Calculated properties

Task: estimate the PET-OMat-S (machine-learned potential) result for AlNiSc (#194).
Answer: bulk modulus 101 GPa

Task: estimate the PBEsol result for MoTiGe₂Si₂ (#38).
Answer: volume 14.3 Å³ per atom

Task: estimate the HSE12s+SOC result for Co2GaGe2 (P-3m1).
Answer: volume 13.1 Å³ per atom

Q: What does r2SCAN give for YPd2Al (P63/mmc) (+3.38% shear strain between [11-20] and [1-100])?
A: The mean distance to the nearest neighbour is 2.663 Å, the shortest distance from Al to its first shell of neighbours is 2.570 Å and the longest distance from Al to its first shell of neighbours is 2.651 Å.

Q: What does PBEsol give for In6PAs5 (C222)?
A: The shear modulus (Hill average) is 27.15 GPa, the Young's modulus (Hill average) is 70.35 GPa, the Poisson's ratio (Hill average) is 0.296, the Vickers hardness (empirical estimate) is 4.099 GPa, the longitudinal speed of sound in a polycrystal is 4.137 km/s and the transverse speed of sound in a polycrystal is 2.229 km/s.

Q: What does HSE06 give for beta-AgMgSb (+2.25% biaxial strain in the (100) plane, other dimensions held)?
A: The theoretical band gap is 0.00 eV.
When unstrained AgMgSb (I-4c2) is measured, the band gap is 0.16 eV (estimate from experiment).

Task: estimate the r2SCAN result for HfMoGe2 (R-3m).
Answer: volume 18.1 Å³ per atom

Task: estimate the TPSS result for RbLiO (P4/nmm) (remark: doubtful: it relaxed to a cell whose proportions differ from the given one's by over 8%).
Answer: formation energy -1.39 eV per atom

Task: estimate the HSE06 result for Sr2YBiO6 (C2/m).
Answer: theoretical band gap 3.71 eV

Task: estimate the MACE-MPA-0 (machine-learned potential) result for Rh₂Cr (#71) (on the lattice of MoRh2).
Answer: lowest optical phonon at the zone centre (negative if imaginary) 83.10 cm⁻¹

Q: What does PET-MAD-S 1.6+D3(BJ) (machine-learned potential) give for LuYKF₇ (#38) (remark: without LO-TO splitting)?
A: The highest zone-center phonon is 526 cm⁻¹.

Task: estimate the PBEsol result for TaMo5 (C2/m) (remark: without LO-TO splitting).
Answer: highest zone-center phonon 263 cm⁻¹

Q: What does GFN1-xTB (tight binding) give for AgCu₈ (#139) (remark: without LO-TO splitting)?
A: The highest zone-center phonon is 152 cm⁻¹.

Q: What does revTPSS give for GeSi₉C₂ (#25) (+1.6% uniaxial strain along [100])?
A: The theoretical band gap is 0.00 eV.

Q: What does TASK give for GePtO₄ (#65) (remark: doubtful: the gap is so narrow that the bands may be crossed or inverted)?
A: The theoretical smallest direct gap is 0.045 eV.

Q: What does PBEsol give for GaAlAg₂Sc₂ (#38)?
A: The volume is 18.1 Å³ per atom.